With PET-OMat-S (machine-learned potential), we obtain for Ge3Hf2SiV6 [C2] a polycrystalline shear modulus in the Voigt-Reuss-Hill approximation of 79.29 GPa, a VRH Young's modulus of 203.1 GPa, a Poisson's ratio from the Hill-averaged bulk and shear moduli of 0.281, a longitudinal sound velocity vl (polycrystalline) of 5.636 km/s, a transverse acoustic velocity vT in polycrystalline form of 3.112 km/s and a Debye temperature derived from elastic moduli of 415.3 K. With PET-OMat-S (machine-learned potential), we obtain for Be4FeSi [F-43m] (remark: without LO-TO splitting) a highest phonon wavenumber at q = 0 (without LO–TO splitting) of 941 1/cm. Calculations on Co4GeSc2Sn [P4/nmm] with PET-OMat-S (machine-learned potential) (remark: without LO-TO splitting) yield a highest phonon wavenumber at q = 0 (without LO–TO splitting) of 311 1/cm. Calculations on As2FeU [P4/nmm] (+1% uniaxial strain along [100]) with DFT-PBEsol yield a c-axis length of 8.574 Å, a calculated density of 11.07 g/cm3, a nearest-neighbor distance averaged over all atoms of 2.601 Å, a distance from arsenic to the closest atom in its first coordination shell of 2.385 Å, a distance from As to its farthest first-shell neighbor of 2.966 Å and a mean transverse normal strain of -0.339 %. With SevenNet-l3i5 (machine-learned potential), we obtain for C15 Fe2La an average volume per atom of 17.3 Å³ per atom. In experiments on CuFSeSr (P4/nmm), the band gap is 2.8 eV (film, UV-vis-NIR optical transmission). Calculations on CuFSeSr [P4/nmm] with evGW@r2SCAN yield a theoretical energy gap of 2.87 eV. Calculations on Nb3Se8W [P-6m2] with vdW-DF2 yield a theoretical energy gap of 0.00 eV. With PET-OMat-S (machine-learned potential), we obtain for Zr2CoZn [P4/mmm] (remark: not the ground state) a bulk modulus B of 113 GPa. With SevenNet-0 (machine-learned potential), we obtain for Hg2Cd6S7Se [P3m1] (remark: without LO-TO splitting) a highest phonon wavenumber at q = 0 (without LO–TO splitting) of 272 1/cm. Calculations on BiNaSbZn [I4/mmm] with DFT (LDA) (remark: doubtful: it relaxed to a cell whose proportions differ from the given one's by over 8%) yield an average volume per atom of 24.3 Å³ per atom. Calculations on CdHfRh4Zn2 [P4/mmm] with DFT-r2SCAN yield a calculated density of 11.63 g/cm3, a nearest-neighbor distance averaged over all atoms of 2.652 Å, an a of 4.385 Å, a c-axis length of 6.189 Å and a mean bond length between the Cd site and its 14 nearest neighbours of 2.900 Å. With DFT-PBEsol, we obtain for BNi2Rh4Ti2 [I4/mmm] an a of 5.515 Å, a c-axis length of 7.361 Å, a calculated density of 9.427 g/cm3 and a nearest-neighbor distance averaged over all atoms of 2.130 Å. With DFT-r2SCAN, we obtain for AsP3Pd2Sr [Imm2] (-0.8% biaxial strain in the (010) plane) a DOS near EF (about ±0.2 eV) of 0.153 states/eV per atom, an elastic strain energy of 1.512 meV/atom and a mean biaxial stress (tension positive) of -1.581 GPa. Calculations on LiNbIrGa [F-43m] with DFT-PBEsol yield a calculated density of 10.57 g/cm3, a nearest-neighbor distance averaged over all atoms of 2.643 Å, an a of 6.103 Å and a mean bond length between the Ga site and its 8 nearest neighbours of 2.643 Å. With DFT-PBEsol, we obtain for Al2S2Se3 [Cm] (-2% uniaxial strain along [010]) a harmonic average of the effective mass of holes over crystal directions of 2.078 m₀, an elastic strain energy of 3.044 meV/atom and a uniaxial stress σ (positive in tension) of -2.072 GPa. Calculations on MgO4Sn2Zn [Pmm2] with DFT (LDA) (remark: doubtful: it includes the strain energy of another functional's geometry) yield a heat of formation of -1.68 eV per atom.